In experiments on unstrained SiO2 (P42/mnm), the highest zone-centre phonon is 966.2 cm⁻¹ (Raman). Calculations on silicon dioxide in P6_322 ((0001)-plane biaxial strain: +2.4%) with non-SCC DFTB (tight binding) (remark: without LO-TO splitting) yield a maximum zone-center phonon frequency (no LO-TO splitting) of 1242 1/cm.